First-principles data

* monoclinic UBiS4 (P2/m): HSE calculated least direct gap 2.20 eV
* monoclinic SnFeZnLaO6 (Pc): HSE calculated least direct gap 3.96 eV, calculated band gap with spin-orbit coupling 3.92 eV
* SrSiN2 (C2/c): HSE calculated least direct gap 3.62 eV, calculated band gap with spin-orbit coupling 3.62 eV [experiment: SrSiN2 (P21/c): optical gap = 4.2 eV (roughly, at an unstated temperature)]
* GdOI (P4/nmm): HSE calculated least direct gap 4.69 eV, calculated band gap with spin-orbit coupling 4.17 eV
* triclinic C9H13Ga (P-1): HSE calculated least direct gap 4.45 eV, calculated band gap with spin-orbit coupling 4.45 eV
* Rb2BaP2O6 (C2/m): HSE calculated least direct gap 6.40 eV, calculated band gap with spin-orbit coupling 6.00 eV
* WMoSe4 (P-6m2): HSE calculated least direct gap 1.64 eV, calculated band gap with spin-orbit coupling 1.29 eV, calculated least direct gap with spin-orbit coupling 1.30 eV [experiment: Mo0.5W0.5Se2 (monolayer, P63/mmc): optical gap = 1.63 eV (monolayer, 12 K, photoluminescence); WMoSe4 (alloy, P63/mmc): smallest direct gap = 1.6 eV (80 K, reflectance)]
* tetragonal Th2N2Po (I4/mmm): HSE calculated least direct gap 2.07 eV, calculated band gap with spin-orbit coupling 1.22 eV, calculated least direct gap with spin-orbit coupling 1.31 eV
* orthorhombic C2H8N6O2 (Pna2_1): r²SCAN+rVV10 calculated least direct gap 5.63 eV
* monoclinic lead scandium antimonate (Pb2ScSbO6) (C2/c): HSE calculated least direct gap 3.88 eV, calculated band gap with spin-orbit coupling 3.56 eV, calculated least direct gap with spin-orbit coupling 3.56 eV
* CrTi2V3(PO4)6 (P1): HSE calculated least direct gap 2.92 eV
* triclinic Cu4Ba2Te4O11Cl4 (P-1): HSE calculated least direct gap 2.50 eV, calculated band gap with spin-orbit coupling 2.45 eV